First-principles data

crystal	space group	system	theory	remark	result	experimental value
PdTa2S3Se3	Cm	neutral point defect V_Ta (next to 3 S and 4 Se), 27-atom cell, from the pure elements	LDA	doubtful: it includes the strain energy of another functional's geometry	E_f 5.7 eV	-
NaAlGe	P4/nmm	-	GGA-PBEsol	-	a-axis length 4.151 Å; c-axis lattice parameter 7.369 Å	a = 4.164, c = 7.427 Å (diffraction)